Simulation summary

We ran DFT (PBEsol) on a neutral N interstitial in GeSi2N4 [P21/m] (28-atom cell) and found that its total spin moment per cell is 1 Bohr magnetons and its highest spin moment of any atom is 0.291 Bohr magnetons.

When a (110)-cut slab of PtAl (thickness of about 13 Å, with substitution of the outermost Al by Ga) is calculated with DFT (PBEsol), the calculated band-gap energy is 0.00 eV.

We ran r2SCAN meta-GGA on Vac$_\text{Al}^{0}$ (4-fold site) in sillimanite (Al$_2$SiO$_5$) (periodic cell with 32 atoms) and found that its average outward relaxation of the first-neighbor shell around the defect is 0.107 Å and its largest host-atom relaxation distance is 0.268 Å.

We ran DFT-LDA on Ti$_\text{Li}^{0}$ in LiTi$_3$S$_6$ [P$\bar{3}$m1] (periodic cell with 40 atoms) and found that its mean density of states in a window of roughly ±0.4 eV centred on E$_F$ is 0.476 states/eV per atom.

When WP(11$\bar{2}$0) [P$\bar{6}$m2] (4.8 Å slab) is calculated with DFT (PBEsol), the work function is 4.54 eV.

We ran DFT (PBEsol) on SnGeO$_4$(010) [Cmmm] (6.6 Å slab) and found that its surface energy is 0.98 J/m².

When YCoO$_3$(11$\bar{2}$0) [R$\bar{3}$c] (10.7 Å slab) is calculated with DFT (PBEsol), the surface energy is 1.33 J/m².

We ran DFT (PBE) on ZrGe(100) [Pnma] (10.6 Å slab) and found that its ⟨d$_{NN}$⟩ is 2.687 Å, its film thickness (nucleus to nucleus) is 8.874 Å and its min. internuclear distance is 2.631 Å.

When Ta2Mo2CN [I-4m2] is calculated with DFT (PBEsol), the a-axis lattice constant is 4.334 Å and the length of lattice vector c is 8.023 Å.

When hexagonal Li$_3$Sb(0001) (8.3 Å slab) is calculated with PBE0@PBE, the valence band maximum below the vacuum level is 3.84 eV. Measurements on Li3Sb (α, Na3As type, P63/mmc) find an ionisation energy of 3.9 eV (photoemissive threshold).

When SrBr$_2$(100) [Pnma] (5.8 Å slab) is calculated with DFT (PBE), the surface energy is 0.09 J/m².

When an isolated sheet of ZrSe$_3$ is calculated with DFT (PBEsol), the valence band maximum below the vacuum level is 5.21 eV.

When the (10-10) surface of wurtzite MgTe [P63mc] (16.0 Å film) is calculated with PW91, the valence band maximum below the vacuum level is 5.87 eV.

We ran DFT (PBE) on zinc-blende GaSb(110) (4.3 Å slab) and found that its electron affinity (EA) is 3.62 eV. In experiments on it, the electron affinity is 4.06 eV (single crystal, (110) face, photoelectric threshold minus gap).

When LaPt5 [P6/mmm] is calculated with optB88-vdW, the atomic volume is 19.1 Å3/atom. Experiment gives it a volume of 18.42 Å³/atom (diffraction).

When a (010)-oriented surface of diaspore (HAlO$_2$) [Pnma] (7.1 Å slab) is calculated with PBE+D3, the calculated direct band gap is 3.965 eV.

We ran DFT (PBEsol) on PtPdSi$_2$(010) [Pmn2$_1$] (11.1 Å slab) and found that its work function is 4.91 eV.

When Ca$_2$VN$_3$(001) [C2/c] (11.5 Å slab) is calculated with DFT (PBEsol), the valence band maximum below the vacuum level is 4.52 eV.

When PbSn$_3$O$_8$ [Cmmm] is calculated with SevenNet-0+D3(BJ) (machine-learned potential), the atomic volume is 12.9 Å3/atom.

When CsHClF [Ima2] is calculated with DFT (PBEsol), the a-axis lattice constant is 8.346 Å, the b lattice parameter is 6.885 Å, the length of lattice vector c is 6.717 Å, the density ρ is 3.242 g/cc, the ⟨d$_{NN}$⟩ is 1.754 Å and the min. internuclear distance is 1.024 Å.

We ran DFT (PBE) on fcc Ni(110) (11.2 Å slab) and found that its ⟨d$_{NN}$⟩ is 2.429 Å, its film thickness (nucleus to nucleus) is 9.759 Å and its min. internuclear distance is 2.392 Å.

We ran DFT (PBE) on KBi$_4$O$_6$I [P6/mmm] and found that its average electron effective mass is 0.35 m_0.

When Ga$_2$Al$_3$P$_2$As$_3$(100) [Imm2] (4.0 Å slab) is calculated with PBE+D3, the valence band maximum below the vacuum level is 5.29 eV.

We ran HSE06@PBE on α-GeTe(11$\bar{2}$0) [R3m] (4.2 Å slab) and found that its electron affinity (EA) is 3.74 eV. Experiment gives GeTe (R3m) an electron affinity of 4.2 eV (2e+20 carriers per cm³, from Al-Al2O3-GeTe junction, tunnelling).

When Mg$_3$Zn$_5$Te$_8$ [Pmm2] is calculated with DFT (PBEsol), the calculated largest energy gap near the Fermi level is 1.452 eV and the calculated electronic gap between occupied and empty levels is 1.452 eV.

When Bi substituting for Te in WHfS2Te2 [P-6m2] (1 in 8) is calculated with DFT (PBE) (remark: doubtful: it includes the strain energy of another functional's geometry), the substitutional energy is 0.25 eV.

When TiSiO$_4$ [Cmmm] is calculated with DFT (PBEsol), the K$_0$ is 257 GPa.

We ran BLYP on Mo$_4$CoPtNi$_2$ [P4/mmm] and found that its mean density of states in a window of roughly ±0.4 eV centred on E$_F$ is 0.914 states/eV per atom, its spin polarization P close to the Fermi level is 5.53 % and its highest spin moment of any atom is 0.790 Bohr magnetons.

When HfTiGe$_2$Si$_2$(110) [F222] (10.9 Å slab) is calculated with DFT (PBE), the ⟨d$_{NN}$⟩ is 2.604 Å, the film thickness (nucleus to nucleus) is 10.44 Å and the min. internuclear distance is 2.555 Å.

When ilmenite-type ZnTiO3 [R-3] is calculated with DFT (PBE), the calculated band-gap energy is 3.05 eV. When ZnTiO3 (R-3) is measured, the band gap is 3.1 eV.

When MoB$_2$ [P6$_3$/mmc] is calculated with DFT (PBE), the a-axis lattice constant is 3.021 Å and the length of lattice vector c is 13.97 Å.

We ran HSE06 hybrid DFT on an isolated sheet of As$_2$Se$_3$ [P2$_1$/c] (2 monolayers) and found that its calculated band-gap energy is 1.81 eV. Experimentally, bulk As2Se3 (P21/c) has a band gap of 1.85 eV.